1. In2PSb (space group R3m): DFT (PBEsol) (remark: without LO-TO splitting) highest Γ-point phonon frequency 293 1/cm
2. CuAu-ordered GaAlAs2 (space group P-4m2): DFT-LDA (remark: without LO-TO splitting) highest Γ-point phonon frequency 373 1/cm
3. SnSi (space group F-43m), -3% biaxial strain in the (111) plane: DFT (PBEsol) (remark: without LO-TO splitting) highest Γ-point phonon frequency 362 1/cm
4. Al4PAs3 (space group Pmm2): DFT (PBEsol) (remark: without LO-TO splitting) highest Γ-point phonon frequency 413 1/cm
5. La2VAlO6 (space group P4/mmm): MACE-MPA-0 (machine-learned potential) (remark: without LO-TO splitting) highest Γ-point phonon frequency 620 1/cm
6. TaW (space group Cmmm), (001) plane strained biaxially by +2.4%: PET-OMat-S (machine-learned potential) (remark: without LO-TO splitting) highest Γ-point phonon frequency 179 1/cm
7. GdTiO2S (space group P4/mmm): MACE-MPA-0 (machine-learned potential) (remark: without LO-TO splitting) highest Γ-point phonon frequency 449 1/cm
8. Li4CaCdSn2 (space group R-3m): SevenNet-0 (machine-learned potential) (remark: without LO-TO splitting) highest Γ-point phonon frequency 313 1/cm
9. CdSnO3 (space group C2/m): DFT (PBEsol) (remark: without LO-TO splitting) highest Γ-point phonon frequency 687 1/cm
10. Hf2SnSiO8 (space group I-4m2), (001) plane strained biaxially by -1.5%: DFT (PBE) (remark: without LO-TO splitting) highest Γ-point phonon frequency 930 1/cm
11. TiGe (space group Fm-3m), using the ZrGe cell parameters: PET-MAD-S 1.6 (machine-learned potential) (remark: without LO-TO splitting) highest Γ-point phonon frequency 219 1/cm
12. hcp Cu (space group P63/mmc), -1.6% biaxial strain in the (0001) plane: SevenNet-0 (machine-learned potential) (remark: without LO-TO splitting) highest Γ-point phonon frequency 235 1/cm
13. ScBN2 (space group R-3m): r²SCAN+D3(BJ)-ATM (remark: without LO-TO splitting) highest Γ-point phonon frequency 760 1/cm
14. InGaNSb (space group Pmm2): DFT (PBE) (remark: without LO-TO splitting) highest Γ-point phonon frequency 520 1/cm
15. TaNbN2 (space group Pmma): PET-OMat-S (machine-learned potential) (remark: without LO-TO splitting) highest Γ-point phonon frequency 644 1/cm
16. NiW2 (space group Fm-3m): SevenNet-0 (machine-learned potential) (remark: without LO-TO splitting) highest Γ-point phonon frequency 250 1/cm
17. YGaP2 (space group P-4m2): PET-OMAD-S+D3(BJ) (machine-learned potential) (remark: without LO-TO splitting) highest Γ-point phonon frequency 345 1/cm
18. ZnSiO3 (space group C2/m), uniaxially strained by +3% along [010]: DFT (PBE) (remark: without LO-TO splitting) highest Γ-point phonon frequency 879 1/cm
19. AlN, uniaxially strained by +0.8% along [0001]: DFT (PBE) (remark: without LO-TO splitting) highest Γ-point phonon frequency 700 1/cm [experimental value: AlN (F-43m): highest zone-centre phonon 646 cm⁻¹ (film, infrared spectroscopic ellipsometry)]
20. zinc blende ZnS (space group F-43m): r2SCAN meta-GGA (remark: without LO-TO splitting) highest Γ-point phonon frequency 273 1/cm [experimental value: highest zone-centre phonon 277 cm⁻¹ (Raman scattering at room temperature)]
21. BaSrHfPbO6 (space group Pmm2): r2SCAN meta-GGA (remark: doubtful; without LO-TO splitting) highest Γ-point phonon frequency 767 1/cm
22. AgInTe2 (space group P-4m2): DFT (PBEsol) (remark: without LO-TO splitting) highest Γ-point phonon frequency 176 1/cm [experimental value: AgInTe2 (I-42d): highest zone-centre phonon 168 cm⁻¹ (far-infrared reflectivity)]
23. HfTaN2 (space group P-6m2), uniaxially strained by +1.5% along [0001]: PET-OMAD-S (machine-learned potential) (remark: without LO-TO splitting) highest Γ-point phonon frequency 633 1/cm
24. GeSi9 (space group R3m): DFT-LDA (remark: without LO-TO splitting) highest Γ-point phonon frequency 506 1/cm
25. Y3Ag4 (space group R-3): PET-OMat-S (machine-learned potential) (remark: without LO-TO splitting) highest Γ-point phonon frequency 156 1/cm
26. Li4SiO4 (space group Cmcm): MACE-MPA-0 (machine-learned potential) (remark: without LO-TO splitting) highest Γ-point phonon frequency 871 1/cm
27. NbP (space group P-6m2), -2.25% biaxial strain in the (10-10) plane: DFT (PBEsol) (remark: without LO-TO splitting) highest Γ-point phonon frequency 393 1/cm [experimental value: unstrained NbP (I41md): highest zone-centre phonon 391 cm⁻¹ (single crystal, Raman at room temperature)]
28. BaPb2Bi2 (space group P-3m1): DFT-LDA (remark: without LO-TO splitting) highest Γ-point phonon frequency 86 1/cm
29. In2SeS (space group R3m), uniaxially strained by +1.5% along [0001]: DFT-LDA (remark: without LO-TO splitting) highest Γ-point phonon frequency 272 1/cm
30. chalcopyrite CdSiAs2 (space group I-42d): DFT (PBEsol) (remark: without LO-TO splitting) highest Γ-point phonon frequency 381 1/cm
31. Sn3N4 (space group I-43d): PET-OMat-S+D3(BJ) (machine-learned potential) (remark: without LO-TO splitting) highest Γ-point phonon frequency 691 1/cm
32. AuCu9In2 (space group P3m1): SevenNet-l3i5 (machine-learned potential) (remark: without LO-TO splitting) highest Γ-point phonon frequency 271 1/cm